Simulation summary

Sr2SeS (space group I4_1/amd) / r²SCAN+rVV10 / calculated least direct gap: 2.70 eV
SnCl2 (space group Pmn21) / HSE06 / calculated least direct gap: 3.98 eV [expt.: SnCl2 (Pnma): band gap = 3.9 eV (300 K, diffuse reflectance)]
spinel Al2ZnS4 / HSE06 / calculated least direct gap: 3.50 eV / density: 3.27 g/cm³ / energy above competing phases: -32 meV/atom [expt.: density = 3.306 g/cm³ (spinel, calculated from lattice parameter)]
PtK2H4 (space group I4/mmm) / HSE06 / calculated least direct gap: 3.76 eV
TiAlCsO4 (space group F-43m) / r²SCANh / calculated least direct gap: 5.90 eV / density: 3.29 g/cm³ / energy above competing phases: 5 meV/atom
AlLiK2F6 (space group P-3m1) / r²SCAN0 / calculated least direct gap: 11.49 eV / density: 3.13 g/cm³ / energy above competing phases: -31 meV/atom [expt.: AlLiK2F6 (high-temperature form, P3m1): density = 2.996 g/cm³ (single crystal, directly measured density)]
FeF2 (space group C2/m) / r²SCAN+U / calculated least direct gap: 3.06 eV
BaS2O3 (space group P2_1/m) / HSE06 / calculated least direct gap: 5.25 eV